Calculated properties

With DFT (r2SCAN), we obtain for Al substituting for Sn (site 1 of 2) in MgCdSn2O6 (R3) (1 in 8) an a of 5.340 Å, a cell length c of 14.37 Å, an average nearest-neighbor distance at the 6-coordinate dopant site of 1.953 Å and a relative variation of the volume per atom of -2.051 %.
With DFT (PBEsol), we obtain for C substituting for N (site 1 of 6) in Ga2AlN3 (#156) (5.56% C-doped) an a of 3.159 Å, a cell length c of 15.47 Å, an average nearest-neighbor distance at the 4-coordinate dopant site of 1.957 Å and a relative variation of the volume per atom of 0.741 %.
With DFT (PBE), we obtain for FePt2Hg (#123) an a of 2.879 Å, a cell length c of 7.771 Å, a ρ of 16.67 g/cc, a mean nearest-neighbor separation of 2.707 Å and a min. internuclear distance of 2.649 Å.
Calculations on galena (PbS) (Fm-3m) with DFT (r2SCAN) yield an a of 5.974 Å, a ρ of 7.455 g/cc, a mean nearest-neighbor separation of 2.987 Å and an average bond length from S to its 6 closest atoms of 2.987 Å. As measured, it has a = 5.936 Å (galena) and a density of 7500 kg/m³, or 7.5 g/cm³ (cubic, 299 K).
With DFT (r2SCAN), we obtain for TiTaGe2Si2 (#5) an a of 4.892 Å, a b-axis length of 8.505 Å, a cell length c of 4.985 Å and a cell angle beta (conventional cell) of 119.3 °.
With DFT (PBEsol), we obtain for Cl substituting for O (4-fold site) in SrSnO3 (Imma) (8.33% Cl) an a of 6.008 Å, a b-axis length of 8.111 Å, a cell length c of 5.971 Å, an average nearest-neighbor distance at the 2-coordinate dopant site of 2.505 Å and a relative variation of the volume per atom of 9.203 %.
Calculations on Cu2ClBr (#198) with DFT-LDA yield an a of 6.503 Å.
Calculations on Mg substituting for Cd in Pd5CdSe (#123) (1-in-4 replacement) with DFT (PBE) yield an a of 4.057 Å, a cell length c of 7.115 Å, an average nearest-neighbor distance at the 12-coordinate dopant site of 2.841 Å and a relative variation of the volume per atom of -0.654 %.
With DFT (PBE), we obtain for BaAl2TiO6 (#148) an a of 5.029 Å and a cell length c of 19.00 Å.
With DFT (PBE), we obtain for N substituting for O in manganese(II) oxide (MnO) (#166) ((0001)-oriented, in-plane biaxial strain of +4.5%, 1 of 16 sites doped) an a of 3.327 Å, a cell length c of 7.059 Å, an average nearest-neighbor distance at the 6-coordinate dopant site of 2.147 Å and a relative variation of the volume per atom of -0.675 %.
Calculations on ZrCoH3 (Cmcm) with DFT (PBE) yield an a of 3.538 Å, a b-axis length of 10.37 Å, a cell length c of 4.312 Å, a ρ of 6.431 g/cc, a mean nearest-neighbor separation of 1.750 Å and a min. internuclear distance of 1.616 Å. In the lab, ZrCoH3 (Cmcm) shows a = 3.527, b = 10.463, c = 4.343 Å (powder, 298 K, diffraction, on the paper's own axes) and a density of 6.5 g/cm³.
Calculations on MgZnGeS4 (#74) with DFT (r2SCAN) yield an a of 7.308 Å, a b-axis length of 7.329 Å, a cell length c of 10.26 Å, a ρ of 3.513 g/cc, a mean nearest-neighbor separation of 2.413 Å and an average bond length from Ge to its 6 closest atoms of 2.441 Å.
With DFT (PBE), we obtain for Sc2InN3 (#139) an a of 3.232 Å, a cell length c of 13.82 Å, a ρ of 5.676 g/cc, a mean nearest-neighbor separation of 2.233 Å and an average bond length from In to its 6 closest atoms of 2.316 Å.
With DFT (PBE), we obtain for GeSe2 (Fdd2) an a of 11.73 Å, a b-axis length of 24.20 Å, a cell length c of 8.665 Å, a ρ of 3.734 g/cc, a mean nearest-neighbor separation of 2.398 Å and an average bond length from Ge to its 4 closest atoms of 2.400 Å. In the lab, GeSe2 (layered, α-GeS2 type, P21/c) shows a density of 4.39 g/cm³.
Calculations on Ga4AlP2As3 (#8) with DFT-LDA yield an a of 6.779 Å, a b-axis length of 3.916 Å and a cell length c of 16.12 Å.
Calculations on Fe4Co (R-3m) with DFT (PBE) yield an a of 4.028 Å and a cell length c of 12.35 Å.
Calculations on Rb substituting for Cs in Cs2MnTe2 (#15) (1-in-12 replacement) with DFT (r2SCAN) yield an a of 10.72 Å, a b-axis length of 15.36 Å, a cell length c of 7.151 Å, an average nearest-neighbor distance at the 10-coordinate dopant site of 3.995 Å and a relative variation of the volume per atom of -0.775 %.
Calculations on Zn substituting for Fe in FeCoPtNi (#10) (25% Zn-doped) with DFT (PBEsol) yield an a of 4.353 Å, a b-axis length of 2.639 Å, a cell length c of 4.397 Å, an average nearest-neighbor distance at the 12-coordinate dopant site of 2.599 Å and a relative variation of the volume per atom of 0.542 %.
Calculations on N substituting for O in tungsten trioxide (WO3) (#221) (1-in-24 replacement) with DFT (PBE) yield an a of 3.829 Å, an average nearest-neighbor distance at the 2-coordinate dopant site of 1.930 Å and a relative variation of the volume per atom of 0.598 %.
With DFT (r2SCAN), we obtain for Ca substituting for Y in scheelite-type yttrium arsenate (1-in-4 replacement) an a of 5.017 Å, a cell length c of 11.29 Å, an average nearest-neighbor distance at the 8-coordinate dopant site of 2.420 Å and a relative variation of the volume per atom of 1.272 %.
With DFT (PBEsol), we obtain for Ti5C2N3 (#12) an a of 9.951 Å, a b-axis length of 2.997 Å and a cell length c of 7.344 Å.
Calculations on Mo substituting for Nb in NbSi2 (P3112) (1 in 9) with DFT (r2SCAN) yield an a of 4.779 Å, a cell length c of 6.564 Å, an average nearest-neighbor distance at the 10-coordinate dopant site of 2.676 Å and a relative variation of the volume per atom of -0.951 %.
With DFT (PBEsol), we obtain for N substituting for Te (next to 3 Mg and 1 Zn) in MgZnTe2 (#156) (1-in-18 replacement) an a of 4.336 Å, a cell length c of 7.153 Å, an average nearest-neighbor distance at the 4-coordinate dopant site of 1.993 Å and a relative variation of the volume per atom of -4.993 %.
Calculations on MgSn (Pmmn) with DFT-LDA yield an a of 3.544 Å, a b-axis length of 5.397 Å, a cell length c of 4.839 Å, a ρ of 5.132 g/cc, a mean nearest-neighbor separation of 2.995 Å and a min. internuclear distance of 2.995 Å.
With DFT (r2SCAN), we obtain for HgMgTe2 (#160) an a of 4.624 Å, a cell length c of 22.43 Å, a ρ of 5.757 g/cc, a mean nearest-neighbor separation of 2.813 Å and a min. internuclear distance of 2.800 Å.
With DFT (PBEsol), we obtain for SrTiO3 (P4mm) an a of 3.894 Å, a cell length c of 3.903 Å, a ρ of 5.147 g/cc, a mean nearest-neighbor separation of 2.082 Å and an average bond length from Sr to its 12 closest atoms of 2.756 Å. Experiment gives SrTiO3 (Pm-3m) a density of 5110 kg/m³, or 5.11 g/cm³ (298 K).
With DFT (r2SCAN), we obtain for In8N5P3 (#156) an a of 3.771 Å and a cell length c of 24.66 Å.
With DFT (PBEsol), we obtain for a (001) film of Ir (about 10 Å thick) an a of 2.708 Å, a mean nearest-neighbor separation of 2.650 Å and a separation of the outermost nuclei along the surface normal of 7.505 Å.
With DFT (PBE), we obtain for Fe substituting for Al (site 2 of 3) in Al3InGa2N6 (P1) (1 in 9) an a of 5.232 Å, a b-axis length of 5.606 Å, a cell length c of 5.608 Å, an average nearest-neighbor distance at the 4-coordinate dopant site of 1.992 Å and a relative variation of the volume per atom of 0.619 %.
Calculations on CdZn2S2Se (#119) with DFT (r2SCAN) yield an a of 3.976 Å and a cell length c of 17.09 Å.
Calculations on Zn substituting for Al in Ni2AlAs (#31) (ε_biaxial = -0.8%, strain plane (001) in the ordered-cell basis, Zn doping level 25%) with DFT (PBE) yield an a of 3.483 Å, a b-axis length of 5.350 Å, a cell length c of 5.804 Å, an average nearest-neighbor distance at the 8-coordinate dopant site of 2.568 Å and a relative variation of the volume per atom of 0.320 %.
With DFT (r2SCAN), we obtain for Hf substituting for Ti (site 1 of 2) in Ti2TaNbRu4 (#123) (25% Hf-doped) an a of 4.432 Å, a cell length c of 6.273 Å, an average nearest-neighbor distance at the 8-coordinate dopant site of 2.745 Å and a relative variation of the volume per atom of 1.793 %.